Simulation summary

We ran PET-OMat-S (machine-learned potential) on stannite Cu2HgGeS4 (I-42m) and found that its average volume per atom is 20 Å³/atom. In experiments on it, the volume is 19.84 Å³/atom (diffraction).

We ran DFT (PBEsol) on RuTi<sub>3</sub> (Cmcm) and found that its average volume per atom is 15 Å³/atom.

We ran DFT (PBEsol) on Ca<sub>5</sub>Sr<sub>4</sub>Ba<sub>4</sub> (I4/m) and found that its average volume per atom is 50 Å³/atom.

We ran DFT (PBEsol) on Ni<sub>3</sub>CoV<sub>2</sub> (C2) and found that its average volume per atom is 11 Å³/atom.

When CsLiTeBr2Cl4 (C2) is calculated with SevenNet-l3i5+D3(BJ) (machine-learned potential), the average volume per atom is 34 Å³/atom.

When W<sub>2</sub>S<sub>3</sub> (P2<sub>1</sub>/m) is calculated with DFT (PBEsol), the average volume per atom is 16 Å³/atom.

When Na2CdBr2Cl2 (Cmmm) is calculated with DFT (PBEsol), the average volume per atom is 26 Å³/atom.

When ordered ZnTe<sub>0.75</sub>Se<sub>0.25</sub> (I4mm) is calculated with r2SCAN+rVV10, the average volume per atom is 26 Å³/atom.

We ran r2SCAN meta-GGA on Sn<sub>2</sub>Ag<sub>3</sub>Au<sub>4</sub> (C2/m) and found that its average volume per atom is 19 Å³/atom.

We ran DFT (PBEsol) on Ti2NbPd (P4/mmm) and found that its average volume per atom is 16 Å³/atom.

When TaW8 (I4/mmm) is calculated with DFT (PBEsol), the average volume per atom is 16 Å³/atom.

When AuAgK<sub>2</sub>SeS (Cm) is calculated with TM, the average volume per atom is 25 Å³/atom.

We ran DFT (PBEsol) on Pt<sub>2</sub>Cu<sub>2</sub>Ag<sub>3</sub> (Fmmm) and found that its average volume per atom is 15 Å³/atom.

When rubidium hexaiodopalladate(IV) (Fm-3m) is calculated with BLYP, the average volume per atom is 47 Å³/atom. Measurements on Rb2PdI6 (Fm-3m) find a volume of 38.87 Å³/atom (diffraction).

When SnBeSb<sub>2</sub> (I-42d) is calculated with DFT (PBEsol), the average volume per atom is 28 Å³/atom.

When TbKS<sub>2</sub> (R-3m) is calculated with DFT (PBEsol), the average volume per atom is 25 Å³/atom. As measured, it has a volume of 25.94 Å³/atom (295 K, diffraction).

When MoSnPtS<sub>6</sub> (P312) is calculated with rVV10, the average volume per atom is 22 Å³/atom.

We ran DFT (PBEsol) on NdP5 (P21/m) (remark: doubtful: this method may have relaxed the cell to another structure than the given one) and found that its average volume per atom is 19 Å³/atom.

We ran HSE06 hybrid DFT on AgLaCaSe<sub>3</sub> (P2<sub>1</sub>/m) and found that its average volume per atom is 27 Å³/atom.

When AlGa4P2As3 (Cm) is calculated with r2SCAN meta-GGA, the average volume per atom is 22 Å³/atom.

When MgBaO<sub>2</sub> (P4/nmm) is calculated with r2SCAN+D4, the average volume per atom is 15 Å³/atom.

When HfH<sub>2</sub>S<sub>2</sub> (C2/m) is calculated with rev-vdW-DF2, the average volume per atom is 20 Å³/atom.

We ran r2SCAN meta-GGA on NiCo3B2 (Fmm2) and found that its average volume per atom is 9 Å³/atom.

When W<sub>3</sub>V<sub>3</sub>Nb<sub>2</sub> (Cmmm) is calculated with r2SCAN+SOC, the average volume per atom is 15 Å³/atom.

When WSe<sub>3</sub> (tungsten triselenide) (Cmcm) is calculated with r2SCAN+rVV10, the average volume per atom is 25 Å³/atom.

We ran PET-MAD-S 1.6 (machine-learned potential) on In6NSb3As2 (Cm) and found that its average volume per atom is 29 Å³/atom.

When Heusler AlPd<sub>2</sub>Ti (Fm-3m) is calculated with EAM (force field), the average volume per atom is 17 Å³/atom.

We ran HSEsol on ordered Ta<sub>2.5</sub>Nb<sub>1.5</sub>N<sub>3</sub> (C2/m) and found that its average volume per atom is 11 Å³/atom.

When Ni<sub>4</sub>PtMn (P2/m) is calculated with r2SCAN meta-GGA, the average volume per atom is 12 Å³/atom.

When Pb<sub>2</sub>Ti<sub>6</sub>O (P-3m1) is calculated with DFT (PBEsol), the average volume per atom is 16 Å³/atom.

When ordered In<sub>0.2</sub>Ga<sub>0.6</sub>Al<sub>0.2</sub>P (Cm) is calculated with HSE06 hybrid DFT, the average volume per atom is 21 Å³/atom.

We ran DFT-LDA on MgCN<sub>2</sub> (magnesium cyanamide) (R-3m) and found that its average volume per atom is 10 Å³/atom.